Task: estimate the rev-vdW-DF2 result for MnS2 (No. 164) (+2.4% biaxial strain parallel to (0001)).
Answer: volume 17 Å³ per atom
In the lab, unstrained MnS2 (Pa-3) shows a volume of 18.76 Å³/atom (diffraction).

Q: What does rev-vdW-DF2 give for demicheleite-(Br) (BiSBr)?
A: The average electron effective mass is 0.38 m₀.

Task: estimate the r2SCAN+SOC result for Cs2NaFeF6 (No. 225).
Answer: magnetic moment 0.5 μB per atom

Task: estimate the OFR2 result for L12 SnNi3.
Answer: heat of formation -0.2 eV/atom
In experiments on SnNi3 (LT, P63/mmc), the formation enthalpy is -93.8 kJ/mol (298 K).

Task: estimate the r2SCAN result for PbTi3O7 (No. 11) (uniaxial [100] strain of -1%).
Answer: volume 12 Å³ per atom

Q: What does r2SCAN give for In6AlAs5Sb2 (No. 160) (at the lattice parameters of In6AlP5Sb2)?
A: The mean nearest-neighbour distance is 2.587 Å and the average As-site bond length (4 nearest neighbors) is 2.585 Å.

Q: What does LDA give for Co2Al3 (I4/mmm) (at 1.5 GPa)?
A: The volume is 12 Å³ per atom.

Q: What does HSE06 give for CaMn3SiGe3O12 (No. 148) (remark: not the ground state)?
A: The volume is 10 Å³ per atom.

Task: estimate the PBEsol result for Ag3Sn (No. 194) (+1.6% biaxial strain parallel to (10-10)) (remark: doubtful).
Answer: DOS near EF (about ±0.2 eV) 0.272 states/eV per atom

Q: What does r2SCAN give for Al4B3P3As4 (No. 160)?
A: The calculated minimum direct band gap is 0.794 eV.

Q: What does r2SCAN+rVV10 give for In3GaN3Sb (No. 156) (uniaxial [0001] strain of +1.5%)?
A: The unit-cell parameter a is 3.359 Å, the c lattice constant is 15.24 Å, the ρ_calc is 6.444 g/cm^3, the mean nearest-neighbour distance is 2.165 Å, the shortest N–neighbor distance in the first coordination shell is 1.924 Å and the distance from N to its farthest first-shell neighbor is 2.214 Å.

Task: estimate the r2SCAN result for NiInGaTe4 (No. 82).
Answer: calculated E_gap 0.0 eV